Computed values

face-centered cubic Co by PBEsol -> magnetization M 1.63 Bohr magnetons per atom [measured: saturation moment per atom = 1.7 μB (fcc, approximate value)]
Ge3N4 [P31c], -2.4% biaxial strain in the (0001) plane by PBEsol -> mean atomic volume 12.1 Å³/atom
rhombohedral LuSc3Ga2Al2O12 [R3], +2.4% uniaxial strain along [0001] by PBEsol (remark: doubtful: it includes the strain energy of another functional's geometry) -> strain energy 8.693 meV atom⁻¹
orthorhombic ordered CdSe0.2Te0.8 [Imm2] by PET-OMat-S (machine-learned potential) -> mean atomic volume 35.0 Å³/atom
211 MAX phase Nb2AlC by LDA -> DOS near E_F (about ±0.2 eV) 0.404 states/eV per atom
hexagonal NiCu [P-6m2], on the lattice of NiPt by r2SCAN (remark: doubtful) -> magnetization M 0.24 Bohr magnetons per atom
rhombohedral SnSi13 [R3] by PET-OMAD-S (machine-learned potential) (remark: without LO-TO splitting) -> highest-frequency Γ mode without LO–TO splitting 496 cm-1
rhombohedral C3Si2 [R3m], -3% biaxial strain in the (11-20) plane by MACE-MPA-0 (machine-learned potential) -> mean atomic volume 9.4 Å³/atom
cubic MgMn [Pm-3m] by r2SCAN -> DOS near E_F (about ±0.4 eV) 0.393 states/eV per atom, largest single-site spin moment (m_max) 4.085 μ_B
hexagonal ZnS [P6_3mc], started as P63mc (form 1) by PBEsol -> mean atomic volume 19.2 Å³/atom [measured: volume = 19.78 Å³/atom (16-layer polytype, diffraction)]
PbAl2ZrSe6 [I-42m] by SevenNet-0 (machine-learned potential) (remark: without LO-TO splitting) -> highest-frequency Γ mode without LO–TO splitting 310 cm-1
Hg2SSe [P3m1] by PBE -> lowest ω_opt(Γ) (< 0 if imaginary) 21.56 cm-1
rhombohedral ScZnInO4 [R3m] by MACE-MPA-0 (machine-learned potential) -> mean atomic volume 13.1 Å³/atom
4H-SiC [P63mc], +0.8% biaxial strain in the (0001) plane by PBE -> mean atomic volume 10.6 Å³/atom [measured: unstrained SiC (R3m): volume = 10.36 Å³/atom (diffraction)]
monoclinic Ga2AlAs3 [Cm], -0.5% uniaxial strain along [100] by HSE06@PBE -> calculated smallest valence-to-conduction band gap at the same k-point 1.156 eV
tetragonal Li4PbSe2I2 [P4/mmm] by LDA -> hole effective mass (harmonic mean over directions) 0.961 m₀